formula & space group & system & observed & functional & remark & result \\
\hline
Ga$_{4}$S$_{3}$Se & - & 2D sheet & - & r2SCAN+D3(BJ) & doubtful & CBM depth below vacuum 3.62 eV \\
NiAl & P-6m2 & - & NiAl (Pm-3m): volume 11.96 Å³/atom (diffraction) & PBEsol & - & volume 12.2 Å^3/atom \\
AlB$_{5}$N$_{5}$P & P3m1 & - & - & r2SCAN & - & density of electronic states g(E) within roughly 0.4 eV on either side of the Fermi level 0.028 states/eV per atom \\
layered α-lithium aluminate & - & under uniaxial strain of +1% in the [0001] direction, other dimensions fixed & - & rigid-ion Morse (force field) & without LO-TO splitting & highest optical phonon frequency at Γ 840 cm-1 \\
BaGe$_{2}$MgO$_{8}$Sr$_{2}$ & P$\bar{3}$m1 & constrained to the BaSr$_{2}$MgSi$_{2}$O$_{8}$ lattice & - & SevenNet-0+D3(BJ) (machine-learned potential) & without LO-TO splitting & highest optical phonon frequency at Γ 855 cm-1 \\
SiPb & I-4m2 & - & - & PBEsol & - & density 8.339 g/cc; average distance from each atom to its closest neighbor 2.861 Å; unit-cell edge length a 5.509 Å; cell length c 3.087 Å; average of the 6 shortest interatomic distances from the Pb site 2.936 Å \\
CsHg4As3 & P4/mmm & - & - & PBE & - & volume 29.3 Å^3/atom \\
Al$_{5}$As$_{2}$GaN$_{4}$ & P3m1 & - & - & PBE & - & volume 14.4 Å^3/atom \\
orthorhombic silicon diselenide & - & (100) plane strained biaxially by +1.5% & - & rev-vdW-DF2 & - & harmonic mean of the directional hole effective masses 1.221 m₀; E$_{strain}$ 1.990 meV per atom; average in-plane normal stress (+ tensile, − compressive) 0.829 GPa \\
cubic perovskite potassium tin iodide & - & - & - & PBE0 & - & computed minimum direct energy gap 1.153 eV \\
Fe$_{2}$GaMn & I4/mmm & (001) plane strained biaxially by +1.5% & - & PBEsol & - & out-of-plane strain ε$_{⊥}$ for the (001) orientation -1.428 % \\
CuO$_{2}$Zn & P4/nmm & - & - & PBE & doubtful: it includes the strain energy of another functional's geometry & ΔH$_{f}$ -0.70 eV/atom \\